Simulation summary

crystal & space group & system & method & remark & result & lab value \\
\hline
CaWO4 & I41/a & - & r2SCAN & - & bulk modulus K 85 GPa & bulk modulus 76.5 GPa (scheelite, single crystal, 298 K, adiabatic) \\
Cs$_2$SCl$_6$ & Fm$\bar{3}$m, cubic & - & G₀W₀@r2SCAN & - & theoretical E$_g$,dir − E$_g$ (G0W0, no excitonic effects) 0.25 eV & - \\
BiCu$_3$Te$_3$ & R$\bar{3}$, rhombohedral & - & a search for surface states (r2SCAN+rVV10) & a narrow gap among heavy atoms, without spin-orbit coupling & theoretical extension of empty surface states into the gap from the conduction band edge 0.00 eV; theoretical extension of filled surface states into the gap from the valence band edge 0.13 eV; theoretical portion of the bandgap spanned by surface states 0.13 eV & - \\
Au2O(SeO3)2 & Pcca & no spin & r2SCAN+rVV10 & - & atomic volume 16 A^3/atom & Au2O(SeO3)2 (Pba2): volume 14.18 Å³/atom (diffraction) \\
half-Heusler LiMgBi & F-43m & - & r2SCAN+rVV10 & - & magnetic moment per atom 0.0 μ_B/atom & - \\
Zr$_4$InC$_2$ & Cmcm, orthorhombic & - & r2SCAN & - & bulk modulus K 151 GPa & - \\
Hf$_3$Zr$_6$N & Cmc2$_1$, orthorhombic & (130) facet & r2SCAN & - & γ$_{surf}$ 1.8 J/m2 & - \\
RbVN$_2$ & I$\bar{4}$2d, tetragonal & - & the RPA on formation and cohesion (on r2SCAN's orbitals) & - & random-phase-approximation (RPA) formation energy -0.69 eV/atom & - \\
diruthenium phosphide (Ru$_2$P) & Pnma, orthorhombic & (210) facet & r2SCAN & - & E$_{vac}$ − E$_F$ 4.7 eV & - \\
AgIn$_{31}$S$_{32}$ & Cm, monoclinic & - & r2SCAN & - & bulk modulus K 28 GPa & - \\
Ac4AsTe3 & Cmmm & (201) surface & r2SCAN & - & E$_{vac}$ − E$_F$ 2.5 eV & - \\
SiP2O7 & P63/m & interstitial H & r2SCAN, against HSE06's band edges & - & donor transition level below the conduction band minimum 3.49 eV; deepest defect level measured from the nearest band edge 3.49 eV; acceptor transition level relative to the valence band maximum 4.69 eV; formation energy of H_i⁺ at the VBM relative to H$_2$ gas -1.97 eV & - \\
CF-type monocalcium aluminate & - & - & r2SCAN & - & bulk modulus K 205 GPa & - \\
Cu$_2$SiS$_3$ & Cmc2$_1$, orthorhombic & gap: HSE06, wavelength: 589, thickness: 500 & r2SCAN with independent particles and HSE06's gap, at 589 nm & - & real part of the refractive index at 589 nm (provided the direct gap exceeds the photon energy) 2.83; double refraction at 589 nm (if that is longer than the direct-gap wavelength) 0.127 & - \\
ScAgIn$_2$ & P4/mmm, tetragonal & - & r2SCAN & - & ρ$_{calc}$ 7.56 g/cm^3; signed distance to the hull of all other phases (positive above) 29 meV per atom; atomization energy per atom 3.28 eV/atom; electronic DOS g(E$_F$) 0.56 per eV per atom & - \\
MgTiN$_2$ & R$\bar{3}$m, rhombohedral & neutral Mg vacancy defect & r2SCAN & - & M$_{tot}$(with vacancy) − M$_{tot}$(pristine) 0.00 Bohr magnetons & - \\
LaNiCuSi$_2$ & I$\bar{4}$m2, tetragonal & - & r2SCAN & - & ρ$_{calc}$ 6.35 g/cm^3; signed distance to the hull of all other phases (positive above) 15 meV per atom; atomization energy per atom 5.05 eV/atom; electronic DOS g(E$_F$) 0.42 per eV per atom & - \\
ZnMo$_2$Re$_2$S$_8$ & Imm2, orthorhombic & - & r2SCAN+rVV10 & - & atomic volume 17 A^3/atom & - \\
CaAl2Si2-type BaMg2As2 & P-3m1 & - & r2SCAN & - & bulk modulus K 49 GPa & - \\
TbPdGa & Pnma, orthorhombic & - & r2SCAN & 4f moments left out & magnetic moment per atom 0.0 μ_B/atom & - \\
ZnBeO2 & Pna21 & elements: metals & HSE06 & - & formation energy E$_f$ of the most favorable swap defect between two different elements 0.98 eV & - \\
Sr3GaO & Pm-3m & - & r2SCAN & - & heat of formation -1.4 eV/atom & - \\
Rb$_2$K$_2$OBr$_2$ & I4/mmm, tetragonal & neutral Br vacancy defect, Br-rich & r2SCAN+rVV10 & - & formation energy E$_f$ 4.3 eV & - \\
tricalcium aluminate (Ca$_3$Al$_2$O$_6$) & R3c, rhombohedral & - & r2SCAN & - & ε$_∞$ (r2SCAN) 3.00 & - \\
Y$_{15}$CrAu$_{16}$ & Fm$\bar{3}$m, cubic & (111) facet & PBEsol & - & γ$_{surf}$ 1.2 J/m2 & - \\
PbCuAsO$_4$ & P$\bar{1}$, triclinic & - & r2SCAN & - & shear modulus 18 GPa; Young modulus 45 GPa & - \\
Ga$_2$Al$_3$O$_8$ & C2/m, monoclinic & - & PBEsol & - & magnetic moment per atom 0.1 μ_B/atom & - \\
Hg$_3$BeSe$_4$ & P$\bar{4}$3m, cubic & - & HSE06 & - & theoretical energy band gap 0.8 eV & - \\
La$_4$Cu$_3$Si & Pm, monoclinic & - & r2SCAN & - & heat of formation -0.3 eV/atom & - \\
scheelite-type yttrium orthovanadate & - & interstitial F & r2SCAN & with the framework broken & binding energy (BE) of one additional F atom -0.40 eV & - \\
Sc$_2$SiSe & I4$_1$/amd, tetragonal & - & HSE06 & - & magnetic moment per atom 0.0 μ_B/atom & - \\
In2Al4O9 & P-3c1 & - & r2SCAN & - & ρ$_{calc}$ 5.42 g/cm^3; signed distance to the hull of all other phases (positive above) 79 meV per atom; atomization energy per atom 5.73 eV/atom & - \\